{"compound": "TiMnO₄", "space_group": "Cmmm", "method": "PBE", "magnetization M [μB/atom]": 0.50}
{"compound": "TiWN2", "space_group": "P4/mmm", "method": "AM05", "average volume per atom [Å³ per atom]": 9.6}
{"compound": "ordered Ba₀.₅Sr₀.₅Sn₃", "space_group": "Fm-3m", "method": "PBE", "average volume per atom [Å³ per atom]": 30.0}
{"compound": "CdPbSSe", "space_group": "Cm", "method": "PET-OMat-S (machine-learned potential)", "bulk modulus B [GPa]": 23}
{"compound": "LaIrSi3", "space_group": "I4mm", "system": "-1% biaxial strain in the (001) plane", "method": "LDA", "mean density of states in a window of roughly ±0.2 eV centred on EF [states/eV per atom]": 0.316, "E_strained − E_unstrained [meV atom⁻¹]": 2.682, "mean in-plane normal stress in the tension-positive convention [GPa]": -2.424}
{"compound": "In₂O₃ (indium oxide)", "space_group": "C2/m", "system": "under biaxial strain of +2% in the (100) plane", "measured": "unstrained In2O3 (D5_3, Ia-3): density = 7.179 g/cm³", "method": "r2SCAN", "unit-cell parameter a [Å]": 11.94, "length of lattice vector b [Å]": 3.379, "cell length c [Å]": 7.014, "mass density [g/cm³]": 6.799, "⟨dNN⟩ [Å]": 2.101, "distance from indium to the closest atom in its first coordination shell [Å]": 2.054}
{"compound": "W₂TeO₉", "space_group": "Cmmm", "method": "WC", "remark": "doubtful", "electron effective mass [m_0]": 0.21}
{"compound": "FePb₂TaO₆", "space_group": "Fm-3m", "method": "PBEsol", "remark": "not the ground state", "average volume per atom [Å³ per atom]": 12.8}
{"compound": "B1 yttrium monoselenide", "system": "under biaxial strain of -1.2% in the (001) plane", "measured": "unstrained YSe (Fm-3m): volume = 23.19 Å³/atom (diffraction)", "method": "PBEsol", "average volume per atom [Å³ per atom]": 22.6}
{"compound": "Ga₃PAsSb", "space_group": "P3m1", "method": "PET-MAD-S 1.6 (machine-learned potential)", "formation enthalpy [eV/atom]": -0.35}
{"compound": "Mo5CrN6", "space_group": "C2/m", "system": "-1% biaxial strain in the (001) plane", "method": "PBEsol", "d_max from Mo to its first coordination shell [Å]": 2.179, "strain perpendicular to the (001) plane [%]": 0.562}
{"compound": "rock-salt silver chloride", "system": "under biaxial strain of -3% in the (110) plane", "method": "PET-OMAD-S (machine-learned potential)", "E_strained − E_unstrained [meV atom⁻¹]": 4.505, "mean in-plane normal stress in the tension-positive convention [GPa]": -1.151}